DFT results

We ran SOGGA11 on BaCrF6 (space group R-3m, #166) (at 12 GPa) and found that its volume is 14 Å³/atom. When BaCrF6 (R-3m) at ambient pressure is measured, the volume is 13.83 Å³/atom (diffraction).